Simulation summary

hybrid DFT (HSE06) run on Ta3Ga (P4/mmm) finished: enthalpy of formation = -0.22 eV per atom
DFT (PBEsol) run on BaHfN2 (I-42d) finished: θ_D from the mean sound velocity = 251.6 K
DFT (PBEsol) run on YSn (Cmcm) finished: electronic DOS in a window of about ±0.2 eV centered on the Fermi energy = 0.548 states/eV per atom, average v_F = 4.574 10⁵ m/s
DFT (PBEsol) run on CaPtMnSi2 (I-4m2) finished: electronic DOS in a window of about ±0.2 eV centered on the Fermi energy = 0.739 states/eV per atom, spin polarization near the Fermi level = -51.52 %, maximum atom-resolved spin moment = 1.436 μ_B
DFT-LDA run on TiN (P6_3/mmc), initial structure: P63/mmc finished: volume per atom = 10.7 A^3/atom [measured: TiN (Fm-3m): volume = 9.51 Å³/atom (diffraction)]
PBEsol on HSE06 bands with spin–orbit coupling run on Sc3AlN4 (C2/m), -0.75% (001) biaxial strain finished: 300 K electron mobility averaged over x, y and z = 552.7 cm2/V·s, mean μ_e in the strained plane at 300 K = 678.5 cm2/V·s, μ_e,⊥(300 K) along the strain-plane normal = 301.1 cm2/V·s, one-third of the trace of the hole mobility tensor at 300 K = 280.5 cm2/V·s, mean in-plane hole mobility at 300 K (plane of strain) = 295.9 cm2/V·s, hole drift mobility perpendicular to the plane of strain (T = 300 K) = 249.6 cm2/V·s
DFT (PBEsol) run on Bi2Ge2O7 (C2/m) finished: electron band mass = 0.53 m_0
r2SCAN+SOC run on CaPtP (P6_3/mmc) finished: electronic DOS in a window of about ±0.2 eV centered on the Fermi energy = 0.462 states/eV per atom